tetragonal indium(II) telluride, ε = -2.25% along [110], all other strain components zero; DFT-PBE; mean distance to the nearest neighbour: 3.028 Å; shortest distance from Te to its first shell of neighbours: 2.846 Å; longest distance from Te to its first shell of neighbours: 2.852 Å
InCrO3 (space group R3c); MACE-MPA-0 (machine-learned potential); bulk modulus: 184 GPa
CdHgNi4O8 (space group #216); CHGNet 0.3.0 (machine-learned potential); volume: 11.7 Å³ per atom
lithium hydride (LiH) (space group #194); DFT-PBEsol; bulk modulus: 30 GPa [experimental value: LiH (Fm-3m): bulk modulus = 35.3 GPa (polycrystal, 298 K, isothermal, 6Li isotope, Born-Mayer fit, static compression)]
B2 HfOs, under biaxial strain of +2% in the (111) plane; DFT-PBE (remark: without LO-TO splitting); top optical phonon: 154 cm⁻¹
B2 PdIn; DFT-r2SCAN; elastic constant C44: 55.50 GPa; Poisson's ratio (Hill average): 0.381; longitudinal speed of sound in a polycrystal: 4.105 km/s; transverse speed of sound in a polycrystal: 1.799 km/s; elastic Debye temperature: 233.2 K
HfZr3Nb2N6 (space group #156); DFT-r2SCAN; density of states within about 0.4 eV of the Fermi level: 0.372 states/eV per atom
Ga6Se7 (space group #11); DFT-PBEsol; density: 5.870 g/cm³; mean distance to the nearest neighbour: 2.538 Å; lattice constant a: 8.781 Å; lattice constant b: 3.826 Å; lattice constant c: 16.60 Å; β of the conventional cell: 99.81 °
K2TiMoO6 (space group P4/mmm); PET-OMat-S (machine-learned potential); volume: 12.4 Å³ per atom
RuNiGe2 (space group #4), under biaxial strain of -3% in the (010) plane; DFT-PBE; energy relative to the unstrained cell: 17.52 meV/atom; mean in-plane stress, positive in tension: -6.730 GPa
alpha-GeTe (space group R3m); PBE0; computed band gap: 1.19 eV [experimental value: optical gap = 0.8 eV (crystalline, approximate absorption edge, probably Burstein-shifted above the true gap)]
cotunnite-type titanium(IV) oxide (space group #62); DFT-r2SCAN; lowest optical phonon at the zone centre (negative if imaginary): 100.1 cm⁻¹; mean electronic relative permittivity: 8.658; long-wavelength refractive index (mean over directions): 2.942 [experimental value: TiO2 (anatase, I41/amd): refractive index = 2.6 (at 589 nm, single value); TiO2 (rutile, P42/mnm): electronic permittivity = 7.37 (weighted mean over directions)]
Mn3Ni2AgP3 (space group Amm2); DFT-PBEsol; lattice constant a: 3.426 Å; lattice constant b: 10.01 Å; lattice constant c: 6.288 Å; density: 7.438 g/cm³; mean distance to the nearest neighbour: 2.253 Å; shortest distance from Ag to its first shell of neighbours: 2.390 Å
β-MoSi2 (space group P6222), +1.6% uniaxial strain along [1-100]; DFT-PBEsol (remark: without LO-TO splitting); top optical phonon: 417 cm⁻¹ [experimental value: unstrained MoSi2 (I4/mmm): highest zone-centre phonon = 440 cm⁻¹ (Raman scattering)]
ordered Zr0.5Ti0.5O2 (space group #12), ε_[010] = +0.8%, uniaxial; MACE-MPA-0+D3(BJ) (machine-learned potential); volume: 13.7 Å³ per atom
SrScSn2Si2 (space group #38), (001) biaxial strain, ε∥ = -1.5%, ε⊥ = 0; revTPSS; density of states within about 0.2 eV of the Fermi level: 0.424 states/eV per atom